| Crystal | Symmetry | Case | Theory | Remark | Result | measured |
|---|---|---|---|---|---|---|
| Pb5MgSe3Te3 | P3m1 | -4.5% biaxial strain in the (11-20) plane | HSE06 | - | volume per atom 28.8 A^3/atom | - |
| Ba5 Cd5 Zn1 | Amm2, #38 | +2% biaxial strain in the (001) plane | r²SCAN+SOC | - | density of states N(E) averaged over approximately E_F ± 0.4 eV 0.866 states/eV per atom | - |
| Au1 Ce1 Ge1 | P63mc, #186 | -2.4% biaxial strain in the (11-20) plane | PBEsol | - | lattice constant a 4.346 angstrom; lattice constant c 7.594 angstrom; crystallographic density D_x 10.72 g/cc; ⟨d_NN⟩ 2.703 angstrom; minimum first-shell distance around Au 2.535 angstrom; distance from Au to its farthest first-shell neighbor 2.577 angstrom | unstrained Au1 Ce1 Ge1 (P63mc): a = 4.46, c = 7.936 Å (diffraction) |
| ordered In0.5Ga0.5S0.5Te0.5 | Ima2, #46 | at 3 GPa | HSE06 | - | theoretical band-gap energy 0.51 eV | - |
| D022 VPd3 | I4/mmm, #139 | - | LDA+SOC | - | theoretical band-gap energy 0.00 eV | - |
| MgAu2CoC | P4/mmm | on the lattice of MgRh2CoC | r2SCAN | - | incompressibility 290 GPa | - |
| MoW3Te8 | P-1 | - | optB88-vdW | doubtful: it includes the strain energy of another functional's geometry | energy relative to the Pm ordering -0.823 meV per atom | - |
| MoAg2 | Immm | - | EAM (force field) | without LO-TO splitting | ω_max(Γ) 170 cm⁻¹ | - |
| Cl1 F6 K1 | R-3m, #166 | - | PBEsol | - | volume per atom 15.3 A^3/atom | - |
| Hf2 Nb1 Sn1 | Cmcm, #63 | - | HSE06 | - | formation energy per atom -0.31 eV atom⁻¹ | - |
| Fe1 Pt5 | Cmmm, #65 | spins alternating (001) planes | r2SCAN | - | density of states N(E) averaged over approximately E_F ± 0.4 eV 0.851 states/eV per atom; largest atomic spin magnetic moment 3.520 μ_B | - |
| Nb5 Sn2 V1 | P-4m2, #115 | +1.6% biaxial strain in the (100) plane | HSE06 | doubtful: the cells may differ in a second way, such as a distortion that only some of them made, so their differences needn't come from the stated change | density of states N(E) averaged over approximately E_F ± 0.2 eV 0.677 states/eV per atom | - |
| C14H14N4Se6 | P-1 | - | HSE06+D3(BJ) | - | volume per atom 10.9 A^3/atom | - |
| Ag1 Ni3 Sb1 Sn2 | Cm, #8 | - | r2SCAN | - | volume per atom 17.3 A^3/atom | - |
| TaCoNi2Al4 | P4/mmm | - | LAK | doubtful: it includes the strain energy of another functional's geometry | formation energy per atom -0.38 eV atom⁻¹ | - |
| Bi2 Rh1 | C2/m, #12 | - | HSE06 | - | volume per atom 25.2 A^3/atom | Bi2 Rh1 (P21/c): volume 24.14 Å³/atom (diffraction) |